First-principles data

r2SCAN gives TaCuGe (space group P63/mmc) a lowest optical phonon at the zone centre (negative if imaginary) of 64.49 cm⁻¹.
rev-vdW-DF2 predicts that PSi (space group R3m) (uniaxial ε_[1-100] = +3%, ε_⊥ = 0) has an energy relative to the unstrained cell of 9.407 meV/atom and a uniaxial stress, positive in tension of 4.818 GPa.
HSE06 predicts that Ga₂SiZr (space group P4/mmm) has a lowest optical phonon at the zone centre (negative if imaginary) of -121.7 cm⁻¹.
r2SCAN gives Cd₄S₂SeTe (space group R3m) a hole mass (harmonic mean over directions) of 0.264 m_e.
r2SCAN predicts that GaGeNaO₄ (space group I-4) has a static dielectric constant of 6.2.
r2SCAN+SOC predicts that AgCaF₄ (space group I4/mcm) has a formation energy of -2.75 eV/atom.
SCAN+rVV10 predicts that AsCa₂ (space group I4/mmm) has a density of states within about 0.4 eV of the Fermi level of 0.222 states/eV per atom.
r2SCAN+rVV10 predicts that Fe6BSi2 (space group P-62m) has a density of states within about 0.4 eV of the Fermi level of 0.415 states/eV per atom, a spin polarisation near the Fermi level of -54.36 % and a largest spin moment on one atom of 2.490 μB.
PBEsol gives Au₂Cs₃P₂Rb (space group Pm) (remark: doubtful) a static dielectric constant of 15.3.
PBEsol gives As₂Ga₅N₃ (space group R3m) a volume of 15.4 Å³/atom.
r2SCAN+D3(BJ) predicts that HfZrS4 (space group P2/m) (-3% uniaxial strain along [010]) has a volume of 22.4 Å³/atom.
r2SCAN predicts that Li3N (space group Pm-3m) (+1% uniaxial strain along [001]) has a volume of 14.6 Å³/atom. Measurements on unstrained Li3N (P6/mmm) find a volume of 11.36 Å³/atom (diffraction).
mBEEF gives Nb₅Ru (space group P4/mmm) (-0.8% [100] uniaxial strain) a volume of 16.8 Å³/atom.
r2SCAN predicts that RhTi (space group P2/m) (remark: without LO-TO splitting) has a highest zone-center phonon frequency of 280 cm-1.
vdW-DF-cx+U+SOC predicts that Br₂ClFrMn (space group Cmcm) (remark: not the ground state) has a largest spin moment on one atom of 4.590 μB and a largest orbital moment on one atom, in size of 0.004 μB.
HSE06 predicts that Ag₃Ni₂Zr (space group P6/mmm) (remark: without LO-TO splitting) has a highest zone-center phonon frequency of 324 cm-1.
DD-RSH-CAM predicts that NbO₇Sn₂Ta (space group Cm) (+3% [001] uniaxial strain) has a calculated smallest direct gap of 3.335 eV.
r2SCAN predicts that ordered Ga₀.₅Al₀.₅N (space group R3m) ((10-10) biaxial strain, ε_∥ = +2%, ε_⊥ = 0) has an energy relative to the unstrained cell of 13.23 meV/atom and a mean in-plane stress, positive in tension of 9.323 GPa.
PET-MAD-S 1.6 (machine-learned potential) gives SnSi5N8 (space group Pm) a longitudinal speed of sound in a polycrystal of 9.019 km/s, a transverse speed of sound in a polycrystal of 4.940 km/s and an elastic Debye temperature of 730.8 K.
PET-OMAD-S (machine-learned potential) predicts that BaO₈PbW₂ (space group I-4m2) has an elastic constant C44 of 1.70 GPa, a Poisson's ratio (Hill average) of 0.424, a longitudinal speed of sound in a polycrystal of 3.338 km/s, a transverse speed of sound in a polycrystal of 1.213 km/s and an elastic Debye temperature of 156.1 K.
PBEsol predicts that Cd₄MgS₂Se₃ (space group Imm2) (-1.5% isotropic strain within the (001) plane) has a lowest optical phonon at the zone centre (negative if imaginary) of 33.90 cm⁻¹.
PBEsol gives CsRb3Sb2F10 (space group Amm2) a formation energy of -2.63 eV/atom.
LDA predicts that NTi₂Zr (space group Cmmm) has a lowest optical phonon at the zone centre (negative if imaginary) of 181.8 cm⁻¹.
PBEsol gives Al₂GaP₃ (space group Imm2) (pressure: 8 GPa) a volume of 18.8 Å³/atom.